formula	space group	measured	theory	result
NbTlO3	Fd-3m	-	HSE06	theoretical min. direct gap 2.03 eV
Cd2ZnSe3	Cc	Cd2ZnSe3 (alloy, P63mc): band gap 1.99 eV (295 K, photoluminescence)	HSE06	theoretical min. direct gap 1.69 eV; theoretical band gap including spin-orbit coupling 1.55 eV; ρ 5.43 g/cm3; energy relative to competing phases 7 meV/atom
AgBa2AsSe	P63/mmc	-	HSE06	theoretical min. direct gap 1.15 eV; theoretical band gap including spin-orbit coupling 1.04 eV; ρ 5.69 g/cm3; energy relative to competing phases 2 meV/atom
wolframite-type WMgO4	-	band gap 4.95 eV (77 K, excitation threshold of thermally stimulated luminescence), band gap 4.06 eV (wolframite, direct, optical absorption)	HSE06	theoretical min. direct gap 4.93 eV; theoretical band gap including spin-orbit coupling 4.85 eV
SnAs2O5	Pbcn	-	HSE06	theoretical min. direct gap 2.10 eV; theoretical band gap including spin-orbit coupling 2.11 eV
La2CoVO6	P21/c	-	HSE06	theoretical min. direct gap 2.31 eV
NiO2	Pnma	-	HSE06	theoretical min. direct gap 2.21 eV
Cd2Sr2As2S	R-3m	-	HSE06	theoretical min. direct gap 1.61 eV; theoretical band gap including spin-orbit coupling 1.50 eV